Simulation summary

We ran r²SCAN+U on δ-UO3 and found that its theoretical Eg^dir is 2.30 eV. In experiments on UO3 (P21), the band gap is 2.17 eV (experimental value quoted from Idriss).
When PbSnO2 (space group Pc) is calculated with r²SCAN+rVV10, the theoretical Eg^dir is 2.63 eV.